Q: What does HSE06 hybrid DFT give for SrCa2Si (space group P4/mmm)?
A: The lowest optical phonon at the zone centre (negative if imaginary) is 58.19 cm⁻¹.

Q: What does r2SCAN+D3(BJ) give for Ca3GeO (space group Imma) (+1.5% biaxial strain in the (001) plane)?
A: The energy relative to the unstrained cell is 4.245 meV/atom and the mean in-plane stress, positive in tension is 2.157 GPa.

Q: What does r2SCAN+D3(BJ) give for ScZn3GaSe6 (space group R3m, rhombohedral)?
A: The volume is 23 Å³ per atom.

Q: What does TM give for Hf5Cd (space group P4/mmm, tetragonal)?
A: The formation energy is 0.0 eV per atom.

Q: What does HSE06 hybrid DFT give for Ti10CdIn (space group C2/m, monoclinic)?
A: The formation energy is 0.0 eV per atom.

Task: estimate the PBEsol+SOC result for MgSc2Pt2 (space group Immm).
Answer: calculated band gap 0.0 eV

Q: What does r2SCAN+SOC give for CaAgAl6 (space group P4/mmm, tetragonal)?
A: The density of states within about 0.2 eV of the Fermi level is 0.177 states/eV per atom.

Task: estimate the TM result for CaZn2SiAs (space group I4mm, tetragonal).
Answer: formation energy -0.4 eV per atom

Task: estimate the HSE12s result for Ni6GeAs (space group P4/mmm, tetragonal).
Answer: density of states within about 0.2 eV of the Fermi level 0.351 states/eV per atom

Task: estimate the SevenNet-l3i5 (machine-learned potential) result for Li4AgAu3Se4 (space group C2/m, monoclinic).
Answer: formation energy -0.7 eV per atom

Q: What does HSE06 hybrid DFT give for LuSb2O4Cl (space group P4/mmm, tetragonal)?
A: The calculated smallest direct gap is 2.452 eV.

Q: What does GGA-PBEsol give for YTiAg4 (space group Cmmm) (on the lattice of YScAg4)?
A: The density of states within about 0.2 eV of the Fermi level is 0.648 states/eV per atom, the spin polarisation near the Fermi level is 33.21 %, the largest spin moment on one atom is 0.627 μB, the Drude plasma energy (mean over directions) is 2.877 eV and the resistivity times mean free path, ρλ (mean over directions) is 24.52 10⁻¹⁶ Ω m².

Q: What does HSE12s give for moganite (SiO2) (space group C2/c, monoclinic) ((100) in-plane biaxial strain of +1.5%) (remark: doubtful)?
A: The calculated smallest direct gap is 8.221 eV, the energy relative to the unstrained cell is 0.848 meV/atom and the mean in-plane stress, positive in tension is 0.821 GPa.
When unstrained SiO2 (P42/mnm) is measured, the optical gap is 8.75 eV (single crystal, 290 K, optical absorption threshold).

Task: estimate the HISS result for Pd9CdIn2 (space group P-3m1, trigonal).
Answer: density of states within about 0.4 eV of the Fermi level 0.468 states/eV per atom

Task: estimate the HSE06 hybrid DFT result for Si5CGe4 (space group I-4m2, tetragonal) (at a pressure of 12 GPa).
Answer: calculated band gap 0.0 eV

Q: What does r2SCAN meta-GGA give for RuPSe (space group P2_1/c, monoclinic) (at a pressure of 6 GPa)?
A: The lowest optical phonon at the zone centre (negative if imaginary) is 140.1 cm⁻¹.